Crystal; Symmetry; Case; lab value; Functional; Remark; Result
CaGe2MgPd2; P-3m1, no. 164; -; -; MS2; -; N(E) within ~0.2 eV of EF 0.414 states/eV per atom
La2Al3Ge; Pmm2; -; -; r²SCAN; doubtful; N(E) within ~0.2 eV of EF 0.347 states/eV per atom
C2FeN2Se2; C2/m, no. 12; -; -; rVV10; not the ground state; net magnetization 0.57 μB per atom
HgMgTe4Zn2; I-42m, no. 121; -; -; PBEsol; -; theoretical bandgap energy 0.92 eV
InAlBP3; Cm; -; -; PET-OMAD-S (machine-learned potential); without LO-TO splitting; highest Γ-point phonon frequency 685 1/cm
AuLi2NaO; P4/mmm, no. 123; -; -; SOGGA11; without LO-TO splitting; highest Γ-point phonon frequency 603 1/cm
CdLiO2Rb; C2/m, no. 12; -; -; PBEsol; -; static dielectric constant κ 9.7
Al4La4SSe; C2/m, no. 12; -; -; HSE06; -; theoretical bandgap energy 0.00 eV
Cs3TaTe2Po2; Fmm2; -; -; r²SCAN; -; ΔEf -0.90 eV atom⁻¹
BaPdP; P63/mmc; -; -; r²SCAN; doubtful; room-temperature resistivity 32.9 μΩ-cm
CdO4Sn2Zn; Pm, no. 6; -; -; HSE06; -; theoretical bandgap energy 1.43 eV
Cd2SSe; I4_1/amd, no. 141; at p = 2 GPa; -; r²SCAN; -; volume per atom 21.1 Å³ per atom
AlRh5; P4/mmm, no. 123; -; -; r²SCAN; -; ΔEf -0.31 eV atom⁻¹
Be3Zn2SeTe4; R3m; -2.25% uniaxial strain along [11-20]; -; PET-MAD-S 1.6 (machine-learned potential); -; volume per atom 23.5 Å³ per atom
GaS (gallium(II) sulfide); R-3m, no. 166; [11-20], [0001] shear strain component = +0.75%; GaS (3R rhombohedral R-3m): highest zone-centre phonon = 362 cm⁻¹ (film, Raman); HSE06+D3; without LO-TO splitting; highest Γ-point phonon frequency 371 1/cm
Cl4F2GeRb2; C2/m, no. 12; -; -; WC; doubtful; directionally averaged hole effective mass (harmonic mean) 1.819 mₑ
zinc blende beryllium selenide; -; +1% biaxial (001) strain at constant perpendicular cell length; BeSe (F-43m): highest zone-centre phonon = 501 cm⁻¹ (film, Raman scattering); r²SCAN; without LO-TO splitting; highest Γ-point phonon frequency 483 1/cm
AlAs4BGa2; P3m1, no. 156; -; -; LDA; -; ΔEf -0.11 eV atom⁻¹
La2Ni8SiGe; Immm; -; -; r²SCAN; without LO-TO splitting; highest Γ-point phonon frequency 346 1/cm
baddeleyite-type titanium dioxide; P2_1/c, no. 14; -; -; CHGNet 0.3.0 (machine-learned potential); -; frequency of the lowest Γ-point optical mode (negative values denote imaginary frequencies) 120.1 1/cm
I3Rb2Tl; Immm, no. 71; -1.5% isotropic strain within the (001) plane; -; r²SCAN; -; volume per atom 47.5 Å³ per atom
Be5Se2Te3; I-4m2, no. 119; -; -; HSE06; -; electron band mass 0.39 mₑ
BaGa2GeMn; P4/mmm, no. 123; +2.4% isotropic strain within the (100) plane; -; WC; -; volume per atom 21.5 Å³ per atom
Ba2CoI6; C2/m, no. 12; -; -; r2SCAN+rVV10; -; "ρ 5.283 g cm⁻³; average nearest-neighbor distance ⟨dNN⟩ 3.051 angstrom; unit-cell edge length a 14.02 angstrom; b-axis length 4.639 angstrom; c 10.59 angstrom; interaxial angle β in the conventional cell 92.12 deg"
Al2FeRh3; P4/mmm, no. 123; +1.5% uniaxial strain parallel to [100]; -; SevenNet-l3i5 (machine-learned potential); -; volume per atom 13.3 Å³ per atom
Cu3Pt2; R-3m, no. 166; +2.4% isotropic strain within the (0001) plane; -; LDA (VWN); -; N(E) within ~0.2 eV of EF 0.408 states/eV per atom
MgHg3Se2Te2; Cmm2; -; -; HSE06; -; electron band mass 0.06 mₑ
NaO6Rb; C2/m, no. 12; -; -; MACE-MPA-0 (machine-learned potential); doubtful: it relaxed to a cell whose proportions differ from the given one's by over 8%; ΔEf -0.81 eV atom⁻¹
CaNiSn3; I4mm, no. 107; -; -; MACE-MPA-0 (machine-learned potential); -; volume per atom 24.5 Å³ per atom
ZrS (zirconium monosulfide); Cmcm, no. 63; -; -; r²SCAN; -; "N(E) within ~0.4 eV of EF 0.391 states/eV per atom; maximum zone-centre vibrational frequency of the computational cell 340.0 1/cm"
In3PAsSb; P3m1; -; -; PET-OMAD-S (machine-learned potential); -; "Hill shear modulus 22.40 GPa; aggregate Young's modulus Y (VRH) 58.72 GPa; C11 84.97 GPa; C12 36.03 GPa; C13 31.81 GPa; C33 95.54 GPa"
Al2CuPtTi2; P-6m2, no. 187; -; -; TM; -; N(E) within ~0.2 eV of EF 0.842 states/eV per atom